Calculated properties

When CdHgAs2P2 (space group Pc) is calculated with DFT-HSE06, the computed E_g^dir is 1.57 eV.
We ran DFT-HSE06 on Zr5Ba11Sb6O33 (space group R3m) and found that its computed E_g^dir is 2.98 eV and its computed electronic band gap E_g with SOC included is 2.88 eV.
We ran DFT-HSE06 on NiNbCaLi2Na3As4 (space group P1) and found that its computed E_g^dir is 1.07 eV.
When InI3 (space group P-3) is calculated with DFT-HSE06, the computed E_g^dir is 1.93 eV.
When CdMg3O4 (space group Pmn21) is calculated with DFT-HSE06, the computed E_g^dir is 3.86 eV, the ρ_calc is 4.04 g/cm³ and the energy relative to competing phases is 76 meV/atom.
We ran DFT-HSE06 on Nb3LiO8 (space group C2/c) and found that its computed E_g^dir is 4.54 eV, its computed electronic band gap E_g with SOC included is 4.46 eV, its ρ_calc is 5.00 g/cm³ and its energy relative to competing phases is -1 meV/atom. When Nb3LiO8 (P21/c) is measured, the band gap is 3.71 eV (powder, diffuse reflectance).
We ran DFT-HSE06 on Si7P8 (space group P21/m) and found that its computed E_g^dir is 1.77 eV, its ρ_calc is 1.98 g/cm³ and its energy relative to competing phases is 23 meV/atom.
We ran DFT-HSE06 on Ga2Ge2S7 (space group Cmc21) and found that its computed E_g^dir is 3.27 eV.
We ran DFT-HSE06 on BiF3 (space group R-3c) and found that its computed E_g^dir is 4.19 eV.
We ran r²SCANh on Na2Ge3P3 (space group C2/m) and found that its computed E_g^dir is 2.08 eV, its ρ_calc is 3.07 g/cm³ and its energy relative to competing phases is 38 meV/atom.
When PbPtO2 (space group Pccm) is calculated with r²SCAN+rVV10, the computed E_g^dir is 0.41 eV.
When MnTaO4 (space group Cmmm) is calculated with DFT-HSE06, the computed E_g^dir is 3.12 eV.
We ran DFT-HSE06 on InNbCs4P4 (space group I222) and found that its computed E_g^dir is 1.64 eV, its ρ_calc is 3.94 g/cm³ and its energy relative to competing phases is 11 meV/atom.
When LiSbO3 (space group R-3) is calculated with DFT-r2SCAN, the computed E_g^dir is 3.96 eV.
We ran HSE06+D3 on In4CaSrSb2As2 (space group P-3m1) and found that its computed E_g^dir is 0.24 eV, its ρ_calc is 5.67 g/cm³ and its energy relative to competing phases is 25 meV/atom.
When NiBaTe2 (space group Cmcm) is calculated with DFT-HSE06, the computed E_g^dir is 0.76 eV and the computed electronic band gap E_g with SOC included is 0.39 eV.
We ran DFT-r2SCAN on tetragonal BaC2 and found that its computed E_g^dir is 2.62 eV.
We ran r²SCAN0 on Hf2YCsO6 (space group P-31m) and found that its computed E_g^dir is 7.03 eV, its ρ_calc is 5.56 g/cm³ and its energy relative to competing phases is 113 meV/atom.
We ran DFT-HSE06 on Cd2HfCN4 (space group P-3m1) and found that its computed E_g^dir is 1.36 eV.
When Co2Na2GeO6 (space group C2/m) is calculated with DFT-HSE06, the computed E_g^dir is 4.78 eV.
We ran DFT-r2SCAN on LuNaO2 (space group R-3m) and found that its computed E_g^dir is 4.42 eV.
When BeOsSi (space group Fdd2) is calculated with DFT-HSE06, the computed E_g^dir is 1.79 eV and the computed electronic band gap E_g with SOC included is 1.60 eV.
We ran B3LYP on LiAlC2N4 (space group I-42d) and found that its computed E_g^dir is 6.15 eV, its ρ_calc is 1.82 g/cm³ and its energy relative to competing phases is 43 meV/atom.
We ran DFT-HSE06 on tetragonal zircon VBiO4 and found that its computed E_g^dir is 3.68 eV and its computed electronic band gap E_g with SOC included is 3.42 eV.
We ran DFT-HSE06 on Ba2GeS4 (space group Pnma) and found that its computed E_g^dir is 3.38 eV.
We ran DFT-HSE06 on Ti3Bi4O12 (space group Aea2) and found that its computed E_g^dir is 4.10 eV, its ρ_calc is 7.90 g/cm³ and its energy relative to competing phases is 2 meV/atom. Experiment gives it a density of 7.85 g/cm³ (orthorhombic).
We ran DFT-HSE06 on Cd2TeS (space group R3m) and found that its computed E_g^dir is 0.88 eV.
When Cd3MgTe8 (space group R-3) is calculated with DFT-HSE06, the computed E_g^dir is 1.42 eV.
When Ti2PbO5 (space group Pbam) is calculated with DFT-HSE06, the computed E_g^dir is 3.26 eV.
We ran r²SCAN+D4 on SbTeI (space group Pnma) and found that its computed E_g^dir is 1.31 eV.
We ran DFT-HSE06 on NbSe2I2 (space group C2/m) and found that its computed E_g^dir is 1.89 eV.
We ran DFT-HSE06 on ZnSiAs2 (space group Pna21) and found that its computed E_g^dir is 1.87 eV and its ρ_calc is 4.65 g/cm³. Experiment gives ZnSiAs2 (chalcopyrite, I-42d) a smallest direct gap of 2.12 eV (300 K, A transition, pseudodirect material) and a density of 4.7 g/cm³.